Pt8In2As (P4/mmm): theory against experiment

Lattice constant c: calculated: r2SCAN 11.2 Å; PBE 11.29 Å | experiment: 11.113 Å (powder diffraction); 11.079 Å (tetragonal)
Lattice constant a: calculated: r2SCAN 4.009 Å; PBE 4.041 Å | experiment: 3.987 Å (tetragonal); 3.987 Å (powder diffraction)